| compound | symmetry | case | method | remark | result | experiment |
|---|---|---|---|---|---|---|
| magnesium silicide (Mg2Si) | Fm-3m | uniaxially strained by -0.8% along [111] | B3LYP | - | calculated bandgap energy 1.17 eV | unstrained Mg2Si (Fm-3m): band gap 0.77 eV (extrapolated to 0 K) |
| lithium palladium oxide Li2PdO2 | Immm | - | DFT (PBE) | - | calculated bandgap energy 1.11 eV | - |
| alpha-Zr2N2S | - | - | WC | - | average electron effective mass 0.42 m₀ | - |
| wurtzite zinc selenide | - | - | GW (G₀W₀@PBE) | - | calculated lowest direct bandgap 2.423 eV | band gap 2.8 eV (wurtzite, 300 K, direct) |
| yttrium cadmium germanide YCdGe | P6_3/mmc | - | DFT (r2SCAN) | - | mean density of states in a window of roughly ±0.2 eV centred on EF 0.460 states/eV per atom | - |
| zinc-blende InP | F-43m | at 1.5 GPa | DFT (PBEsol) | - | lattice constant a 5.838 Å; density ρ 4.868 g/cm^3; average nearest-neighbor distance ⟨dNN⟩ 2.528 Å; shortest In nearest-neighbour distance 2.528 Å; maximum distance from In to its first-shell neighbors 2.528 Å; (V − V0)/V0 -2.103 % | InP (cubic -43m, F-43m) at ambient pressure: density 4787 kg/m³; InP (sphalerite, F-43m) at ambient pressure: a = 5.869 Å (291.15 K) |
| WNb2CN2 | P-6m2 | - | DFT (PBEsol) | - | lowest Γ-point phonon frequency excluding acoustic modes (imaginary reported as negative) 136.2 cm^-1; basal-plane resistivity due to electron-phonon scattering at 300 K 25.77 uOhm cm; ρc (phonon-limited, 300 K) 174.0 uOhm cm; e-ph coupling constant 0.239; electronic MFP λe (T = 300 K) 7.974 nm | - |
| shandite-type Ni3Sn2S2 | - | (0001) biaxial strain, ε∥ = +1.5%, ε⊥ = 0 | DFT (PBEsol) | - | average nearest-neighbor distance ⟨dNN⟩ 2.323 Å; shortest S nearest-neighbour distance 2.163 Å; maximum distance from S to its first-shell neighbors 2.163 Å | - |
| ScInSi2O7 | C2 | - | HSEsol | doubtful: it includes the strain energy of another functional's geometry | mixing enthalpy with respect to C2/m Sc2Si2O7 and C2/m In2Si2O7 3.898 meV atom⁻¹ | - |
| hexagonal nickel(II) telluride | - | - | DFT (PBEsol) | - | bulk modulus B 119 GPa | bulk modulus 103 GPa |
| rhenium diboride (ReB2) | R-3m | - | DFT (r2SCAN) | - | mean density of states in a window of roughly ±0.2 eV centred on EF 0.262 states/eV per atom; isotropically averaged Drude plasma energy 6.188 eV; basal-plane Drude plasma energy ħω_p 6.495 eV; intraband plasma energy for polarisation parallel to the c axis 5.522 eV; (ρλ)_avg over directions 9.661 10⁻¹⁶ Ω m²; ρ0λ within the basal plane 8.633 10⁻¹⁶ Ω m² | - |
| Au-Cu-In compound AuCuIn2 | P-3m1 | - | DFT (r2SCAN) | - | (ρλ)_avg over directions 8.584 10⁻¹⁶ Ω m²; ρ0λ within the basal plane 8.575 10⁻¹⁶ Ω m²; c-axis resistivity–mean free path product 8.601 10⁻¹⁶ Ω m²; Poisson's ratio (Voigt–Reuss–Hill average) 0.402 | - |
| antifluorite lithium sulfide | - | +1.2% (111) biaxial strain | SevenNet-0 (machine-learned potential) | - | E_strain 1.103 meV atom⁻¹; average in-plane normal stress (+ tensile, − compressive) 0.928 GPa | - |
| Mg2Cd | Cmcm | - | PET-OMAD-S (machine-learned potential) | - | formation energy from the elements -0.09 eV/atom | - |
| barium mercury oxide BaHgO2 | R-3m | - | DFT (PBEsol) | - | C33 140.1 GPa; C44 5.27 GPa; Poisson's ratio (Voigt–Reuss–Hill average) 0.395; longitudinal acoustic velocity (polycrystalline average) 3.235 km s⁻¹; speed of sound (shear waves, polycrystal) 1.347 km s⁻¹; Debye temperature from elastic constants 158.4 K | - |
| TiSiC2 | P3m1 | - | PET-MAD-S 1.6 (machine-learned potential) | - | formation energy from the elements -0.28 eV/atom | - |
| YCu | Pm-3m | - | DFT-LDA | - | mean density of states in a window of roughly ±0.2 eV centred on EF 0.577 states/eV per atom; mean magnitude of the group velocity on the Fermi surface 5.880 10⁵ m/s; isotropically averaged Drude plasma energy 5.326 eV; (ρλ)_avg over directions 10.89 10⁻¹⁶ Ω m² | - |
| AlCu | P3m1 | - | DFT (PBEsol) | - | lattice constant a 2.745 Å; c-axis length 8.266 Å; density ρ 5.576 g/cm^3; average nearest-neighbor distance ⟨dNN⟩ 2.532 Å | AlCu (body-centered orthorhombic): density 5.13 g/cm³ |
| Nb-Ru-Ni-Al compound NbRuNiAl | P4mm | - | MACE-MPA-0 (machine-learned potential) | - | formation energy from the elements -0.44 eV/atom | - |
| AlB2N2P | P3m1 | +0.75% (0001) biaxial strain | DFT-LDA | - | calculated bandgap energy 0.00 eV | - |
| Cu | Fm-3m | -2.25% biaxial strain in the (001) plane, other dimensions held | SevenNet-0 (machine-learned potential) | - | E_strain 12.14 meV atom⁻¹; average in-plane normal stress (+ tensile, − compressive) -7.846 GPa | - |
| HfSiC2 | P-4m2 | - | PET-MAD-S 1.6 (machine-learned potential) | - | formation energy from the elements -0.15 eV/atom | - |
| sodium bifluoride (NaHF2) | R-3m | - | GLLB-SC | - | calculated bandgap energy 13.26 eV | - |
| sodium titanium selenide NaTiSe2 | R-3m | - | DFT (PBEsol) | - | magnetic moment per atom 0.12 Bohr magnetons per atom | - |